First-principles data

* monoclinic Fe₃Ni₄Pd₄Pt [Pm, No. 6]: EAM (force field) bulk modulus B0 158 GPa
* monoclinic CGe₂PbSi₂ [Cm, No. 8]: PET-OMat-S (machine-learned potential) bulk modulus B0 69 GPa
* cubic ordered PbSe₀.₂₅S₀.₇₅ [Pm3̄m, No. 221]: PBE bulk modulus B0 51 GPa
* InN [F-43m]: PET-OMAD-S (machine-learned potential) bulk modulus B0 130 GPa [experiment: InN (wurtzite, P63mc): bulk modulus 125.5 GPa (fitted with unusually high pressure derivative 12.7, angle-dispersive X-ray diffraction)]
* B2 AlRu [Pm-3m]: PBE bulk modulus B0 204 GPa [experiment: bulk modulus 208 GPa (polycrystal, experimental column of Table 8)]
* Mg2HgZnTe4 [R3m]: PBE bulk modulus B0 36 GPa
* tetragonal BrCl₂PSc₂ [P4/mmm, No. 123]: PBE bulk modulus B0 59 GPa
* diamond cubic silicon: PBE bulk modulus B0 86 GPa [experiment: bulk modulus 97.9 GPa (diamond anvil XRD)]
* cubic ordered Na₁.₇₅Li₀.₂₅Se [P4̄3m, No. 215]: MACE-MPA-0 (machine-learned potential) bulk modulus B0 28 GPa
* Ta2Nb2AsP3 [Cm]: PET-OMAD-S (machine-learned potential) bulk modulus B0 184 GPa
* tetragonal O₂PbSn [P4mm, No. 99]: PET-OMat-S+D3(BJ) (machine-learned potential) bulk modulus B0 37 GPa
* Ga6P5N [Cm]: MACE-MPA-0 (machine-learned potential) bulk modulus B0 56 GPa